YAl(BO3)2 (space group R-3) | PBEsol ΔSCF, scaled to measurement | estimated E_abs (Ce³⁺, lowest 4f→5d): 3.83 eV
Co3RuAl4 (space group Im-3m) | r2SCAN, from the Fermi surface | directionally averaged Drude plasma energy: 4.64 eV
La4O5Se (space group P-3m1) | r²SCAN | theoretical E_g: 2.85 eV
Be2GaPN4 (space group Pc) | r²SCAN | heat of formation: -1.04 eV per atom
W7N8 (space group P63/mmc) | r²SCAN | D_calc: 14.82 g/cm^3 | cohesive energy: 6.66 eV per atom | density of states at the Fermi level: 0.409 per eV per atom
Th4Ni3Ge (space group Pmm2) | r²SCAN | heat of formation: -0.47 eV per atom
Ba7PdIr8F48 (space group P1) | HSE | theoretical E_g: 1.06 eV
Mg2Zn2Te3Se (space group P-4m2), Sb at the Te position (Sb_{Te}) | the study of a defect (r2SCAN, against HSE06's band edges, with one trapped carrier's self-interaction removed) | defect formation energy E_f (E_F at midgap, most favorable chemical potentials): 0.48 eV
MgHg2CdS4 (space group I-42m) | r2SCAN+rVV10 | volume: 24.6 A^3/atom
La2LuMgSi2O9F (space group P1) | r²SCAN | magnetic moment per atom: 0.00 μB/atom
In(SeH)Se (space group Pna21) | the study of doping limits (r2SCAN, against HSE06's band edges) | depth of the n-type pinning level below the bottom of the conduction band: 0.82 eV
CaSb6O4(PO4)4 (space group P-1) | r²SCAN | magnetic moment per atom: 0.00 μB/atom